At the PBEsol level, monoclinic Mn₂Al₃Ga₃ intermetallic in P2/m shows a D(E) averaged from about 0.2 eV below to about 0.2 eV above E_F of 0.401 states/eV per atom, a spin polarization around the Fermi energy of 26.87 %, a largest atomic spin magnetic moment of 1.895 μ_B and a relative energy vs. C222 ordering of 8.115 meV/atom. According to HSE06, rhombohedral rubidium potassium copper phosphide RbK₂Cu₃P₂ in R3̄m (+1.5% [112̄0] uniaxial strain) has a calculated electronic band gap of 2.05 eV. According to mBJ, K2NiCl5 in I4mm has a largest atomic spin magnetic moment of 1.168 μ_B. According to HSE06, CuAl2O4 in Fd-3m (+1% uniaxial strain along [001], other dimensions held) has a largest atomic spin magnetic moment of 0.773 μ_B. At the r2SCAN level, monoclinic tungsten gallium phosphide WGaP in C2 (biaxially strained by +1.5% in the (001) plane) shows a unit-cell edge length a of 4.632 Å, a lattice constant b of 9.001 Å, a c of 6.371 Å, a ρ of 10.69 g/cm³, a mean nearest-neighbour distance of 2.481 Å and a minimum first-shell distance around P of 2.427 Å. According to vdW-DF-cx, Fe2Pd3Ni3 in Pmmm has a D(E) averaged from about 0.2 eV below to about 0.2 eV above E_F of 0.841 states/eV per atom, a spin polarization around the Fermi energy of -62.75 % and a largest atomic spin magnetic moment of 3.054 μ_B. Experiment gives CCl3F3Si (C2/m) at ambient pressure a volume of 21.24 Å³/atom (diffraction). According to HSE06+D3, monoclinic CCl₃F₃Si in C2/m (under 1.5 GPa) has a mean atomic volume of 19.0 A^3/atom. According to PET-OMat-S (machine-learned potential), orthorhombic MnPt₂Ni₃ intermetallic in Pmmm (under 4 GPa) has a mean atomic volume of 12.6 A^3/atom.